CoPd2Ni3 in Amm2 by EAM (force field) => shear modulus (Hill average) 54.61 GPa, Young's modulus (Hill average) 146.8 GPa, Poisson's ratio (Hill average) 0.344, longitudinal speed of sound in a polycrystal 4.801 km/s, transverse speed of sound in a polycrystal 2.340 km/s, elastic Debye temperature 337.9 K
NbHf2Sc in Pmm2 by rSCAN => density of states within about 0.4 eV of the Fermi level 0.895 states/eV per atom
chloromagnesite (magnesium dichloride), selenium substituting for chlorine, under +2% of biaxial strain in the (0001) plane, 12.5% Se by r2SCAN+D3(BJ) => calculated widest gap near the Fermi level 3.922 eV, calculated gap between filled and empty levels 0.000 eV [lab value: undoped MgCl2 (R-3m): band gap = 9.2 eV]
GaIn3Sb3P in Pm by PBEsol => energy of formation -0.1 eV per atom
NiTiHf2Si4 in Pm by r2SCAN => calculated band gap 0.0 eV
hexagonal yttrium(III) oxide in P-3m1, neutral vacant oxygen site (4-fold site), 30-atom cell, O-rich by SevenNet-l3i5 (machine-learned potential) => defect formation energy 6.9 eV
face-centered cubic elemental silver by PBE => volume 18 Å³ per atom [lab value: volume = 17.05 Å³/atom (293 K, diffraction)]
ordered Zn0.25Cd0.75Te in P-43m by PBE => energy of formation -0.5 eV per atom
Sn4C3Ge in P3m1, (11-20) surface, 5.6 Å film by PBE => work function 4.4 eV
Zn3SSeTe in P3m1, neutral vacant selenium site, 24-atom cell, from the pure elements by PET-OMat-S (machine-learned potential) => defect formation energy 3.3 eV
Ti2CaSrO6 in I-42m, (100) surface plane, 8.1 Å film by PBEsol => electron affinity 3.7 eV
Ta2HfC3 in Immm by vdW-DF-C09 => density of states within about 0.4 eV of the Fermi level 0.263 states/eV per atom
HfSeTe in P3m1 by LDA (remark: doubtful: it includes the strain energy of another functional's geometry) => energy of formation -1.1 eV per atom
GaInSTe in Pmn21, (100) surface plane, 6.1 Å film by PBE0@PBE => calculated smallest direct gap 1.653 eV
bcc niobium metal, (111) surface plane, 6.7 Å film by PBE => density of states within about 0.2 eV of the Fermi level 1.027 states/eV per atom
half-Heusler CdLiAs, (110) surface plane, 6.7 Å film by PBE => surface energy 0.5 J/m²
zinc-blende GaP in F-43m, (110) surface, 9.6 Å film by HSE06@PBE => ionization potential 5.8 eV [lab value: ionisation energy = 6.01 eV ((110) face)]
AlBAs2 in R3m, (11-20) surface plane, 16.4 Å film by HSE06 => ionization potential 5.0 eV
Si3Ge2Sn in P3m1, (11-20) surface plane, 4.0 Å film, hydrogen-capped by HSE03 => ionization potential 5.3 eV
GaAlS2Te in Imm2, iodine substituting for tellurium (next to 2 Ga), 1 in 6 by r2SCAN => substitution energy 1.1 eV
ZnMg3SO3 in Amm2 by PBEsol => mean distance from S to its 6 nearest neighbours 2.359 Å
zinc-blende ZnO by PBEsol => calculated band gap 0.5 eV [lab value: band gap = 3.27 eV (zinc blende)]
W2MoS4Se2 in Cm by r2SCAN+rVV10 => hole mass (harmonic mean over directions) 0.666 m_e
wurtzite gallium antimonide, (10-10) surface plane, 3.8 Å film by PET-OMAD-S (machine-learned potential) => surface energy 0.4 J/m²
AuCuSn8 in C222, (010) surface, 5.9 Å film by PBE => mean distance to the nearest neighbour 2.768 Å, distance between the film's outermost nuclei 2.753 Å, shortest distance between two atoms 2.750 Å
rock-salt YBi in Fm-3m, neutral Bi vacancy, 32-atom cell by PBE => mean outward shift of the defect site's first shell of neighbours 0.018 Å, largest shift of a host atom 0.021 Å
Cu3Li in I4/mmm, (100) surface plane, 5.5 Å film by PBE => work function 4.0 eV
rock-salt titanium mononitride, (001) surface plane, 6.4 Å film by PBE => density of states within about 0.2 eV of the Fermi level 0.402 states/eV per atom
LaB2C2 in P4/mbm by PBE => density 5.274 g/cm³, mean distance to the nearest neighbour 1.798 Å, lattice constant a 5.402 Å, lattice constant c 3.983 Å, mean distance from La to its 16 nearest neighbours 2.865 Å [lab value: a = 5.402, c = 3.959 Å (diffraction)]
CoNiSi4 in P4/mmm, (101) surface, 9.2 Å film by PBEsol => mean distance to the nearest neighbour 2.287 Å, distance between the film's outermost nuclei 7.619 Å, shortest distance between two atoms 2.261 Å
NiPdSi in P31m, zinc substituting for silicon (next to 6 Ni and 3 Pd), 1 in 9 by r2SCAN => density of states within about 0.4 eV of the Fermi level 0.353 states/eV per atom
Al2B3N5 in Cm, neutral vacant aluminum site (site 2 of 2), 30-atom cell by LDA => net spin moment of the cell 1.079 μB, largest spin moment on one atom 0.434 μB